DFT results

When TaNbW2 (P4/mmm) is calculated with PET-OMAD-S (machine-learned potential), the energy of formation is -0.05 eV per atom.
We ran r2SCAN meta-GGA on NdCoAsO (P4/nmm) and found that its energy of formation is -1.88 eV per atom.
When Mg2ScZn (P4mm) is calculated with MACE-MPA-0 (machine-learned potential), the energy of formation is -0.14 eV per atom.
When Y2Pt6Si (R-3m, rhombohedral) is calculated with mBEEF (remark: doubtful: it includes the strain energy of another functional's geometry), the energy of formation is -1.19 eV per atom.
We ran DFT-LDA on CaSbO4 (P-1) (remark: doubtful: it includes the strain energy of another functional's geometry) and found that its energy of formation is -1.99 eV per atom.
We ran r²SCAN+D3(BJ) on NbMoSe4 (C2/m, monoclinic) and found that its energy of formation is -0.86 eV per atom.
We ran r²SCAN+D3(BJ)-ATM on Ag2CdSiSSe3 (Cm, monoclinic) and found that its energy of formation is -0.47 eV per atom.
When In4GeS3 (Pmmn, orthorhombic) is calculated with r²SCAN+SOC (remark: doubtful: it includes the strain energy of another functional's geometry), the energy of formation is -0.43 eV per atom.
We ran GGA-PBEsol on Ti2CoCu3Al2 (Pm, monoclinic) and found that its energy of formation is -0.20 eV per atom.
We ran MS-PBEl on Ba2SrGa (P4/mmm) (remark: doubtful: it includes the strain energy of another functional's geometry) and found that its energy of formation is -0.19 eV per atom.
In the lab, V3Si (Pm-3n) shows a formation enthalpy of -36.9 kcal/mol (298 K). We ran rev-vdW-DF2 on A15 V3Si (Pm-3n) and found that its energy of formation is -0.45 eV per atom.
We ran GGA-PBEsol on NaScP2S6 (Fdd2) and found that its energy of formation is -0.90 eV per atom.
We ran r2SCAN meta-GGA on Ba2LaRuO6 (Fm-3m, cubic) (remark: not the ground state) and found that its energy of formation is -2.65 eV per atom.
When Cd4SiGe3P4As4 (P1) is calculated with SevenNet-l3i5 (machine-learned potential), the energy of formation is -0.12 eV per atom.
We ran GGA-PBEsol on TiCr2MnO8 (Cm, monoclinic) and found that its energy of formation is -2.13 eV per atom.
As measured, KIO2F2 (Pca21) has a formation enthalpy of -876.5 kJ/mol (298 K, solution calorimetry). When KIO2F2 (Pca21) is calculated with SevenNet-l3i5 (machine-learned potential), the energy of formation is -1.55 eV per atom.
We ran r²SCAN+rVV10 on RhNi3Se8 (P-3m1, trigonal) and found that its energy of formation is -0.38 eV per atom.
We ran MACE-MPA-0 (machine-learned potential) on AgAlSiTe2Se2 (C2, monoclinic) and found that its energy of formation is -0.39 eV per atom.
When Mg4Co (C2/c, monoclinic) is calculated with rMS-RPBEl (remark: doubtful: it includes the strain energy of another functional's geometry), the energy of formation is 0.08 eV per atom.
When TiO2 (phase not stated) is measured, the formation enthalpy is -909 kJ/mol (298 K). We ran GGA-PBEsol on bronze-phase titanium dioxide and found that its energy of formation is -3.16 eV per atom.
When LiTaNb2O8 (P-1, triclinic) is calculated with GGA-PBEsol, the energy of formation is -2.74 eV per atom.
When Ca4MgTe5 (R-3m) is calculated with r2SCAN meta-GGA, the energy of formation is -1.72 eV per atom.
We ran r²SCAN+D3(BJ) on Bi4TeS5 (Pmn21) and found that its energy of formation is -0.43 eV per atom.
When Li2IrBr6 (P-31m, trigonal) is calculated with vdW-DF2, the energy of formation is -1.20 eV per atom.